r²SCAN predicts that K4Te2(CO3) (Pmmn) has a cell volume per atom of 25.9 Å³/atom. r²SCAN predicts that lithium nickel hydride (Li5Ni2H13) (Cm) has a cell volume per atom of 7.8 Å³/atom. r²SCAN gives lanthanum copper hydride (LaCuH) (P4/mmm) a cell volume per atom of 16.6 Å³/atom. r²SCAN predicts that lithium scandium titanium oxide (LiScTiO4) (C2) has a cell volume per atom of 10.9 Å³/atom. r²SCAN gives titanium indium carbide (Ti2InC) (P6_3/mmc) a cell volume per atom of 15.0 Å³/atom. r²SCAN gives Ir3AsS4 (C2) (no spin) a cell volume per atom of 16.2 Å³/atom. r²SCAN predicts that the Yb-Ni-Al compound YbNiAl2 (Cmcm) has a cell volume per atom of 17.6 Å³/atom. When it is measured, the volume is 17.04 Å³/atom (293 K, diffraction). r²SCAN+rVV10 gives sodium vanadium arsenide (NaVAs) (P4/nmm) a cell volume per atom of 19.0 Å³/atom. r²SCAN predicts that potassium sodium palladium telluride (K3NaPd2Te4) (Pmm2) has a cell volume per atom of 31.5 Å³/atom. r²SCAN+U+rVV10 gives Ni2MnCl6 (C2/m) a cell volume per atom of 20.9 Å³/atom. GGA-PBE gives zinc telluride (ZnTe) (F-43m) a cell volume per atom of 29.5 Å³/atom. In the lab, it shows a volume of 28.08 Å³/atom (diffraction). r²SCAN predicts that La2ScAlO6 (C2/m) has a cell volume per atom of 12.1 Å³/atom. r²SCAN predicts that strontium yttrium vanadium oxide (Sr3YV2O8) (P4mm) has a cell volume per atom of 12.9 Å³/atom. r²SCAN+rVV10 gives Pb5O4S (P2_1/m) a cell volume per atom of 21.3 Å³/atom. r²SCAN+rVV10 predicts that Bi2Se2S (R-3m) has a cell volume per atom of 28.1 Å³/atom. r²SCAN+rVV10 gives BiMnSe2Br (Pnma) a cell volume per atom of 25.5 Å³/atom.